Computed values

[phonons alone in PBEsol, with the spins held in order, at 300 K] monoclinic Fe₆BP (#5): mean free path of conduction electrons at 300 K limited by lattice vibrations alone = 3.4 nm, phonon-limited electrical resistivity at 300 K = 84.52 μΩ·cm
[r2SCAN] Ti3NbIr2 (Cmmm): ωp,mid/ωp,max (principal values) = 0.89, solar absorptivity of a planar surface = 37 %, light transmittance τv of a layer of thickness 10 nm under daylight illumination = 13 %, plasmonic FOM (−Re ε/Im ε) at 633 nm = 0.15, spectral reflectance at 633 nm = 67 %, reflectance contrast between polarisations at 633 nm = 4 points
[HSE06, on the structure from r²SCAN+U] monoclinic NbVO₄ (#14): optical permittivity ε_opt = 5.94
[r2SCAN] Fe20Al3B6 (Fm-3m): bulk modulus B0 = 186 GPa
[r2SCAN] EuSnI4 (P2/c): formation energy per atom = -1.17 eV per atom
[PBEsol] monoclinic Sc₃SbSe₂ (#15): calculated bandgap energy = 0.00 eV
[HSE06+D3] PbBi2Te4 (R-3m): calculated bandgap energy = 0.77 eV; vs experiment: band gap 0.23 eV (an indirect gap, at 17 K, by angle-resolved photoemission, on a single crystal)
[r2SCAN] rhombohedral CaMg₃Bi₃ (#161): ρ_calc = 6.18 g/cc, formation energy with respect to competing phases = 170 meV per atom, cohesive energy (E_coh) = 2.42 eV per atom, DOS at the Fermi level = 0.34 per eV per atom
[r2SCAN] orthorhombic CsErCdTe₃ (#63): formation energy per atom = -1.29 eV per atom
[r²SCAN+U] monoclinic Fe₂P₃O₁₀ (#11): atomic volume = 11.6 A^3/atom
[r²SCAN+rVV10] tetragonal BaHg₂Tl₂ (#136): net spin moment = 0.00 μB per atom
[r2SCAN] orthorhombic Ti₄N (#65): atomic volume = 14.6 A^3/atom
[HSE06] tetragonal ZnBeGe₂N₄ (#82): formation energy per atom = -0.42 eV per atom
[r²SCAN+rVV10] Ba2TeF2 (I4/mmm), (103) surface: valence band maximum below the vacuum level = 3.43 eV
[r²SCAN+rVV10] tetragonal RbNaS (#129): bulk modulus B0 = 26 GPa
[r²SCAN+DMFT at 600 K with a fixed double counting] WFe₂ Laves phase: relative change in resistivity for a tenfold reduction in the assumed scattering rate = 38 %, κe(600 K) from paramagnetic DMFT = 21.0 W/m·K
[r2SCAN] ScCrC2 (P63/mmc): formation energy per atom = -0.38 eV per atom
[r2SCAN] orthorhombic NbOsB (#55): shear modulus G = 189 GPa, Young's modulus = 472 GPa
[r2SCAN] wurtzite-derived Zn2SbN3 (Cmc21), (310) surface: surface energy per unit area = 1.57 J/m2
[r2SCAN] tetragonal ZnBeTe₂ (#122), temperature: 300: lattice thermal conductivity along the c axis at 300 K (BTE, r2SCAN) = 15.11 W/m·K
[r²SCANh] trigonal SrMg₂N₂ (#164): calculated direct gap Eg^dir = 3.06 eV, calculated band gap including spin-orbit coupling = 3.06 eV, ρ_calc = 3.83 g/cc, formation energy with respect to competing phases = -32 meV per atom
[revTPSS] trigonal Sc₆HO (#163): atomic volume = 17.9 A^3/atom
[HSE06, on the structure from r²SCAN+U] CuNiMnO4 (Imma): optical permittivity ε_opt = 5.90
[r2SCAN] cubic TiV₃(100) slab (#225): surface energy per unit area = 1.99 J/m2
[r2SCAN] trigonal Hf₂O (#162): net spin moment = 0.00 μB per atom
[r²SCAN+rVV10] monoclinic TaSe₃ (#11): bulk modulus B0 = 49 GPa
[HSE06] monoclinic As₂Se₃ (#14): calculated direct gap Eg^dir = 2.25 eV, calculated band gap including spin-orbit coupling = 1.98 eV; vs experiment: band gap 1.8 eV; As2Se3 (phase not stated): smallest direct gap 2.2 eV (single crystal, optical absorption and photoconduction)
[r2SCAN] orthorhombic Cs₂Pt₃Se₄ (#69): ρ_calc = 7.19 g/cc, formation energy with respect to competing phases = -18 meV per atom, cohesive energy (E_coh) = 4.01 eV per atom
[r2SCAN] trigonal V₄AlSn (#156): atomic volume = 15.6 A^3/atom
[Ziman's formula (on r²SCAN's electron-phonon coupling, with PBEsol's spin-orbit correction)] orthorhombic AuGa (#62): phonon-limited TCR at 300 K (r2SCAN, including any SOC correction) = 0.342 % per K
[r2SCAN] trigonal BaMn₂As₂(20-21) slab (#164): surface energy per unit area = 0.63 J/m2
[r²SCAN+U] LiNiSbO4 (Imma): ρ_calc = 5.33 g/cc, formation energy with respect to competing phases = 6 meV per atom